LaNiC (P-1) / r2SCAN / unscreened plasma energy of free electrons: 3.43 eV / least unscreened plasma energy over polarisations: 2.92 eV / lowest plasmon: 12.97 eV / sunlight absorbed by an opaque piece: 54 % / daylight through a 10 nm film: 31 % / width of hyperbolic range: 0.00 eV
MgMn₂(PO₄)₂ (C2/c) / r2SCAN+U / field gradient Vzz (Mg): 0.98 ×10²¹ V/m² / field gradient's asymmetry (Mg): 0.76 / quadrupole coupling size (Mg): 4.73 MHz / highest NQR line (Mg): 1.30 MHz
Si2Se (Cmcm) / r2SCAN+rVV10 / reflectance (450 nm): 32 % / reflectance (550 nm): 31 % / reflectance (633 nm): 30 % / reflectance (650 nm): 30 %
Sc₄Ru₂GaSn (R-3m) / r2SCAN / formation energy: -0.60 eV/atom
SrMgAu₁₁ (C2/m) / r2SCAN / field gradient Vzz (Sr): 0.67 ×10²¹ V/m² / field gradient's asymmetry (Sr): 0.42 / quadrupole coupling size (Sr): 4.95 MHz / highest NQR line (Sr): 0.814 MHz / field gradient Vzz (Mg): 1.46 ×10²¹ V/m² / field gradient's asymmetry (Mg): 0.84
SnSe (Cmcm) / r2SCAN+rVV10 / formation energy: -0.35 eV/atom [measured: SnSe (Pnma): formation enthalpy -92 kJ/mol, or -0.477 eV/atom (298 K)]
TmCr₂Si₂ (I4/mmm) / r2SCAN / net moment without 4f moments: 0.00 μB per formula unit
TbGa3 (Pm-3m) / r2SCAN / absorption of a small sphere in water (400 to 700 nm): 9.6 μm²/μm³ / absorption of a small sphere in water (700 to 1350 nm): 3.8 μm²/μm³
MnFe (C2/m) / r2SCAN / formation energy: 0.11 eV/atom
WO₃N₂H₄ (P3₂21) / r2SCAN+U+rVV10 / bulk modulus: 38 GPa
Ru₂HfIn (P4/mmm) / r2SCAN / reflectance (450 nm): 45 % / reflectance (550 nm): 49 % / reflectance (633 nm): 46 % / reflectance (650 nm): 45 %
La2ZrFe9 (R-3m) / r2SCAN / states at the Fermi level: 0.79 per eV per atom
TmZn (Pm-3m) / r2SCAN / volume: 21.3 Å³/atom [measured: volume 21.70 Å³/atom (diffraction)]
NaYb₂OsO₆ (Pmn2₁) / r2SCAN / effective density of valence states at 300 K: 2.3e+20 per cm³ / distance to the next valence band of its spin: 0.00 eV / distance to the valence top of the other spin: 0.92 eV
La₆Ni₂Cu (Immm) / r2SCAN / mean Bader charge (La): 0.75 e / mean Bader charge (Ni): -1.44 e / mean Bader charge (Cu): -1.59 e
Mg₁₃Al₁₄ (Im-3m) / r2SCAN / reflectance (450 nm): 90 % / reflectance (550 nm): 89 % / reflectance (633 nm): 89 % / reflectance (650 nm): 89 %